DFT results

Compound  Space group  System  expt.  Theory  Remark  Result
rhombohedral PtNi3Al4  R3  -  -  DFT-PBEsol  doubtful  near-Fermi-level density of states (DOS, window half-width ≈ 0.4 eV) 0.263 states/eV per atom
trigonal SrMn2As2  P-3m1  biaxially strained by -1.6% in the ordered crystal's own (0001) plane  unstrained SrMn2As2 (trigonal CaAl2Si2-type, P-3m1): ordered moment = 3.6 μB (for Mn, neutron diffraction)  rSCAN  -  near-Fermi-level density of states (DOS, window half-width ≈ 0.4 eV) 0.127 states/eV per atom; largest atomic spin magnetic moment 4.025 Bohr magnetons
orthorhombic TiTa2NbC4  Cmmm  -  -  DFT-PBEsol  -  near-Fermi-level density of states (DOS, window half-width ≈ 0.4 eV) 0.312 states/eV per atom
Ti4AlGeC2  P-6m2  neutral Al-on-Ge antisite, under -1.2% of biaxial strain in the (0001) plane (on the ordered crystal's own axes), 32-atom cell  -  LAK  -  near-Fermi-level density of states (DOS, window half-width ≈ 0.4 eV) 0.351 states/eV per atom
orthorhombic PtGe2  Pnnm  gallium on the germanium site (GaGe), 25% Ga doping, +1% biaxial strain in the (100) plane  -  DFT-PBEsol  -  near-Fermi-level density of states (DOS, window half-width ≈ 0.4 eV) 0.452 states/eV per atom
tetragonal MgLuIn3Ga3  P-4m2  -  -  DFT-PBEsol  -  near-Fermi-level density of states (DOS, window half-width ≈ 0.4 eV) 0.430 states/eV per atom
orthorhombic TiSi  Cmmm  -  -  DFT (LDA)  -  near-Fermi-level density of states (DOS, window half-width ≈ 0.4 eV) 0.621 states/eV per atom
tetragonal Sr2HfNbO6  P4/mmm  -  -  WC  -  near-Fermi-level density of states (DOS, window half-width ≈ 0.4 eV) 0.199 states/eV per atom
rhombohedral InP3  R-3m  arsenic on the phosphorus site (AsP), with 16.7% arsenic  -  DFT-PBE  doubtful  near-Fermi-level density of states (DOS, window half-width ≈ 0.4 eV) 0.155 states/eV per atom
rhombohedral Zr5CN4  R-3m  -  -  LAK  -  near-Fermi-level density of states (DOS, window half-width ≈ 0.4 eV) 0.285 states/eV per atom
tetragonal TaNb2C3  I4/mmm  neutral carbon-site vacancy (VC) (next to 2 Nb and 4 Ta), 30 atoms/cell  -  DFT-r2SCAN  -  near-Fermi-level density of states (DOS, window half-width ≈ 0.4 eV) 0.361 states/eV per atom
trigonal NbMo3C2N2  P3m1  sulfur on the nitrogen site (SN) (next to 3 Mo and 3 Nb), (0001)-oriented, in-plane biaxial strain of +1.2%, 1 of 8 sites doped  -  rev-vdW-DF2  -  near-Fermi-level density of states (DOS, window half-width ≈ 0.4 eV) 0.303 states/eV per atom
TiN  I4/mmm  under +2.25% of biaxial strain in the (001) plane  -  optB88-vdW  -  near-Fermi-level density of states (DOS, window half-width ≈ 0.4 eV) 0.460 states/eV per atom
gamma-MoC  P-6m2  neutral molybdenum-site vacancy (VMo), 36 atoms/cell  -  DFT-PBE  -  near-Fermi-level density of states (DOS, window half-width ≈ 0.4 eV) 0.314 states/eV per atom
Ti2MoCN2  P-6m2  S substituting for N, 1 in 8  -  DFT-PBEsol  -  near-Fermi-level density of states (DOS, window half-width ≈ 0.4 eV) 0.559 states/eV per atom
tetragonal RuPt  P4/mmm  palladium on the platinum site (PdPt), 25% Pd doping, -1.6% biaxial strain in the (001) plane  -  DFT-PBEsol  -  near-Fermi-level density of states (DOS, window half-width ≈ 0.4 eV) 1.330 states/eV per atom
Th2SbN2  I4/mmm  In substituting for Sb, under -2% of biaxial strain in the (001) plane, 1 in 5  -  DFT-PBEsol  -  near-Fermi-level density of states (DOS, window half-width ≈ 0.4 eV) 0.303 states/eV per atom
CuSnO2  -  silver on the copper site (AgCu) in a sheet, with 25% silver  -  DFT-PBE  doubtful  near-Fermi-level density of states (DOS, window half-width ≈ 0.4 eV) 0.398 states/eV per atom
bcc In  -  cadmium substitutional (CdIn), sublattice concentration 1/32  -  DFT-r2SCAN  doubtful  near-Fermi-level density of states (DOS, window half-width ≈ 0.4 eV) 0.475 states/eV per atom
LiB2C4  Cmmm  -  -  SCAN  -  near-Fermi-level density of states (DOS, window half-width ≈ 0.4 eV) 0.165 states/eV per atom
rhombohedral ordered GaAs0.4Sb0.6  R3m  germanium on the gallium site (GeGa) (site 4 of 5), with 20% germanium  -  DFT-PBEsol  -  near-Fermi-level density of states (DOS, window half-width ≈ 0.4 eV) 0.275 states/eV per atom
Nb5Te4  I4/m  neutral Te interstitial, 27-atom cell  -  r²SCAN+rVV10  -  near-Fermi-level density of states (DOS, window half-width ≈ 0.4 eV) 0.579 states/eV per atom
B2 AlRh  Pm-3m  Pt substituting for Rh, 25% Pt  -  DFT-r2SCAN  -  near-Fermi-level density of states (DOS, window half-width ≈ 0.4 eV) 0.422 states/eV per atom
hexagonal ordered W0.25Mo0.75N  P-6m2  neutral antisite molybdenum on the tungsten sublattice (MoW), 32 atoms/cell  -  rev-vdW-DF2  -  near-Fermi-level density of states (DOS, window half-width ≈ 0.4 eV) 0.432 states/eV per atom